Os2LaBaN4 (P4/mmm)
functional: GGA-PBEsol
total magnetic moment per atom: 0.00 Bohr magnetons per atom

NbSe (P-6m2)
functional: GGA-PBE
total magnetic moment per atom: 0.00 Bohr magnetons per atom

Al2GaZr (I4/mmm)
functional: r²SCAN
phonon-limited electrical resistivity at room temperature in the lowest-resistivity direction: 9.04 μΩ-cm
electrical resistivity anisotropy ratio (max/min): 2.48
ρph(77 K) from Ziman's formula with r2SCAN: 1.28 μΩ-cm
temperature coefficient of the phonon-limited resistivity at room temperature in r2SCAN: 0.387 % per K
Drude mean free time of electrons at room temperature from the r2SCAN functional: 21.2 fs
ħω_p (r²SCAN): 4.53 eV

As2Te3 (P63mc)
functional: rev-vdW-DF2
total magnetic moment per atom: 0.00 Bohr magnetons per atom

W4Rb2O13 (P6), spin-paired calculation
functional: r²SCAN
ΔHf: -2.37 eV atom⁻¹

BeCH4Br2 (Aem2)
functional: r2SCAN+D3
cell volume per atom: 15.8 Å³ per atom

Ca2SnSe4 (Cmmm)
functional: an independent-particle absorption spectrum (r2SCAN+rVV10, shifted to HSE06's gap)
Δn at 589 nm: 0.197
refractive index n (λ = 589 nm): 2.69
computed absorption onset relative to the band gap: 0.23 eV

Ag3CsS2 (P-3m1)
functional: r2SCAN+rVV10
cell volume per atom: 29.0 Å³ per atom
experiment: Ag3CsS2 (C2/m): volume 24.09 Å³/atom (diffraction)

SnTlCl3 (Cc)
functional: r2SCAN+rVV10
cell volume per atom: 29.7 Å³ per atom

La2O(CN2)2 (C2/c)
functional: r2SCAN+rVV10
cell volume per atom: 13.7 Å³ per atom
experiment: volume 13.86 Å³/atom (diffraction)

orthorhombic CaCl2 (Pnnm), temperature: 300
functional: Boltzmann equation in PET-MAD, on a structure that the potential relaxed and DFT didn't
average κL at room temperature (MLIP, BTE): 2.06 W m-1 K-1
κph at room temperature along the most thermally conductive direction, from the BTE using a machine learning potential (MLP): 2.21 W m-1 K-1
LTC in the most thermally resistive direction at room temperature from the phonon Boltzmann equation with MLIP force constants: 1.82 W m-1 K-1
anisotropy factor κ_lat(max)/κ_lat(min) at room temperature from the BTE with MLIP force constants: 1.21
average isotopically pure lattice thermal conductivity at room temperature (BTE, machine-learning potential): 2.09 W m-1 K-1
mean ratio of phonon linewidth to phonon frequency at room temperature from the Boltzmann equation with MLIP force constants: 4.2 %
experiment: thermal conductivity 0.04 W/(cm K)

WLi3O3N (P63mc)
functional: HSE
computed min. direct gap: 5.95 eV
computed energy gap including spin-orbit interaction: 5.66 eV

KCu2NbS4 (Ama2)
functional: the Bethe-Salpeter equation (on r2SCAN's bands)
BSE binding energy of the lowest singlet exciton: 0.510 eV
ΔEST: 64.0 meV

Li5Zn2P3 (P3m1)
functional: r²SCAN
total magnetic moment per atom: 0.00 Bohr magnetons per atom

ZnMg2Sb2 (P3m1)
functional: r2SCAN+rVV10
ρ_calc: 4.87 g/cm3
energy above the lowest-energy combination of other phases: 12 meV per atom
E_coh per atom: 2.51 eV atom⁻¹

Mg4Pt5ZnGe5 (Pnma)
functional: r2SCAN, from the optical spectrum
free-carrier plasma energy: 3.88 eV